DFT results

Q: What does DFT (PBEsol) give for hexagonal Li3Sb [P63/mmc] (under +2.4% of biaxial strain in the (0001) plane)?
A: The calculated maximum gap around the Fermi energy is 0.521 eV and the calculated energy gap between occupied and unoccupied states is 0.521 eV.
Experimentally, unstrained Li3Sb (α, Na3As type, P63/mmc) has a band gap of 1.0 eV (thermal gap, approximate).

Q: What does HSE06 hybrid DFT give for a (001) slab of TaNbN [P21/m, No. 11] (10.8 Å film)?
A: The calculated bandgap is 0.0 eV.

Q: What does DFT-LDA give for CaBiSbO4 [Cm, No. 8]?
A: The cell volume per atom is 16 Å3/atom.

Q: What does HSE06 hybrid DFT give for Ca2Zn3Al [Cm, No. 8]?
A: The electronic DOS in a window of about ±0.2 eV centered on the Fermi energy is 0.356 states/eV per atom.

Q: What does HSE06 hybrid DFT give for RbK2Bi [P-6m2, No. 187]?
A: The calculated bandgap is 0.4 eV.

Task: estimate the PET-OMat-S (machine-learned potential) result for Mg2Y2Rh4Sn3Si [Cm, No. 8].
Answer: bulk modulus 95 GPa

Task: estimate the r2SCAN meta-GGA result for the point defect Ag_In in Y3Rh3In2 [P63/mcm, No. 193] (1 in 8).
Answer: electronic DOS in a window of about ±0.4 eV centered on the Fermi energy 0.612 states/eV per atom

Task: estimate the r2SCAN meta-GGA result for V3S4 [C2/m, No. 12].
Answer: mean S–neighbor distance (4 nearest neighbors) 2.400 angstrom

Task: estimate the HSE06 hybrid DFT result for K3ScH5F [P1, No. 1].
Answer: avg. NN distance (H) 1.999 angstrom

Q: What does r2SCAN meta-GGA give for a film with its surfaces parallel to the (110) planes of NiFe (about 10 Å thick ({110} on the underlying cubic axes), with Co for the outermost Fe)?
A: The magnetic moment per atom is 1.7 μ_B/atom.

Task: estimate the r²SCAN+SOC result for the (100) surface of BaTeSe [Imm2] (8.7 Å film) (remark: doubtful).
Answer: WF 4.5 eV

Task: estimate the r2SCAN meta-GGA result for a (110) film of Ca2YZn3 (about 8 Å thick, with Ba for the outermost Ca).
Answer: WF 2.7 eV

Task: estimate the HSE06 hybrid DFT result for Sr4Mg3Al [P4/mmm, No. 123].
Answer: electronic DOS in a window of about ±0.4 eV centered on the Fermi energy 0.653 states/eV per atom

Q: What does HSEsol give for a (001) slab of trirutile NiTa2O6 (13.5 Å film)?
A: The ionization energy is 8.2 eV.

Q: What does HSE06 hybrid DFT give for a (100) slab of Sc2As [P4/nmm, No. 129] (11.8 Å film)?
A: The electronic DOS in a window of about ±0.2 eV centered on the Fermi energy is 0.772 states/eV per atom.

Task: estimate the HSE06 hybrid DFT result for Ca3Hg2P4 [C2/m].
Answer: calculated bandgap 0.2 eV

Task: estimate the r2SCAN meta-GGA result for Ta2Mo5 [R-3m, No. 166].
Answer: electronic DOS in a window of about ±0.2 eV centered on the Fermi energy 0.418 states/eV per atom

Q: What does r²SCAN0 give for the neutral point defect O_i in SrMnTeO6 [P312, No. 149] (27-atom cell)?
A: The calculated maximum gap around the Fermi energy is 3.865 eV, the calculated energy gap between occupied and unoccupied states is 3.865 eV, the net spin magnetization integrated over the cell is 9 μ_B and the maximum local spin moment is 2.804 μ_B.

Task: estimate the DFT-LDA result for a sheet of Hf2SSe3 [P21/m] (1 layer).
Answer: calculated Eg^dir 0.643 eV
In the lab, bulk Hf2SSe3 (alloy, P-3m1) shows a band gap of 1.35 eV (300 K, optical absorption edge).

Task: estimate the r2SCAN meta-GGA result for a neutral Zr vacancy (next to 12 Zr) in YZr11 [P6/mmm] (36-atom cell, Zr-rich).
Answer: E_f 1.2 eV

Q: What does HSE06 hybrid DFT give for the point defect Se_P (site 3 of 7) in Ga6Al2NP7 [R3m, No. 160] (1 in 21)?
A: The substitution energy E_sub is 0.5 eV.

Q: What does r²SCAN+rVV10 give for Y3Pt2Ni [P21/m, No. 11]?
A: The electronic DOS in a window of about ±0.4 eV centered on the Fermi energy is 0.618 states/eV per atom.

Task: estimate the DFT (PBEsol) result for the neutral point defect V_Bi (site 2 of 2) in ZnBi2MnO6 [R3, No. 146] (30-atom cell).
Answer: calculated energy gap between occupied and unoccupied states 0.000 eV

Q: What does LDA (VWN) give for a (001) slab of VNiGe [Pnma, No. 62] (3.5 Å film)?
A: The calculated bandgap is 0.0 eV.